{"compound": "tetragonal La₂CoO₄", "space_group": "I4/mmm, No. 139", "system": "(001) plane strained biaxially by -1.2%", "method": "PBEsol", "volume [Å³ per atom]": 12.7, "measured": "unstrained La2CoO4 (Cmce): volume = 13.50 Å³/atom (diffraction)"}
{"compound": "orthorhombic InGaAsSb", "space_group": "Pmm2, No. 25", "system": "(100) plane strained biaxially by -2.4%", "method": "PBE+D3", "volume [Å³ per atom]": 28.2}
{"compound": "monoclinic SiCO₄", "space_group": "C2, No. 5", "method": "PBE", "volume [Å³ per atom]": 11.0}
{"compound": "rhombohedral In₄BAsSb₄", "space_group": "R3̄m, No. 166", "method": "PBEsol", "volume [Å³ per atom]": 24.0}
{"compound": "monoclinic TiTaSi₄", "space_group": "P2₁/m, No. 11", "system": "(001) plane strained biaxially by -1%", "method": "LDA", "volume [Å³ per atom]": 13.9}
{"compound": "trigonal HfZrN₂", "space_group": "P3̄m1, No. 164", "system": "ordered P3̄m1 structure with 25% unlike-atom pairs", "method": "revPBE", "volume [Å³ per atom]": 12.1}
{"compound": "monoclinic SnGe₂SiO₈", "space_group": "C2/m, No. 12", "method": "LDA", "volume [Å³ per atom]": 9.4}
{"compound": "hexagonal Mn₃B₃C", "space_group": "P6₃/mmc, No. 194", "method": "PBE", "volume [Å³ per atom]": 10.6}
{"compound": "orthorhombic Sn₂Si₃", "space_group": "Imm2, No. 44", "method": "PBE", "volume [Å³ per atom]": 26.2}
{"compound": "FeSi-type RuSi", "system": "-3% axial strain in the [111] direction", "method": "vdW-DF-cx", "volume [Å³ per atom]": 13.0}
{"compound": "tetragonal Fe₄CoPdNi₂", "space_group": "P4/mmm, No. 123", "method": "MACE-MPA-0 (machine-learned potential)", "remark": "doubtful: it relaxed to a cell whose proportions differ from the given one's by over 8%", "volume [Å³ per atom]": 12.4}
{"compound": "orthorhombic Sn₂FeNbO₆", "space_group": "Pmm2, No. 25", "system": "+1.6% axial strain in the [010] direction", "method": "rev-vdW-DF2", "volume [Å³ per atom]": 13.8}
{"compound": "hexagonal TaPI", "space_group": "P6̄m2, No. 187", "system": "ordered P6̄m2 structure with 5% unlike-atom pairs", "method": "r2SCAN+D3(BJ)", "volume [Å³ per atom]": 23.4}
{"compound": "rhombohedral Cd₃ZnS₃Se", "space_group": "R3m, No. 160", "system": "(101̄0) plane strained biaxially by +0.8%", "method": "PBEsol", "volume [Å³ per atom]": 24.2}
{"compound": "rhombohedral As₃InS₃Se₃", "space_group": "R3m, No. 160", "method": "PBE+D3(BJ)", "volume [Å³ per atom]": 21.6}
{"compound": "triclinic YLaSiGeO₇", "space_group": "P1, No. 1", "system": "(010) plane strained biaxially by +3.6%", "method": "MACE-MPA-0 (machine-learned potential)", "volume [Å³ per atom]": 15.2}